Li2MgGeO4 (Pmn21): theory against experiment

Band gap
- calculated, HISS: 6.86 eV
- calculated, TASK: 6.15 eV
- calculated, GGA-PBE: 3.82 eV
- calculated, r²SCAN: 4.72 eV
- calculated, r²SCANh: 5.69 eV
- calculated, HSE: 5.85 eV
- lab: 5.47 eV (orthorhombic Pmn2_1, powder, 300 K, diffuse reflectance spectroscopy)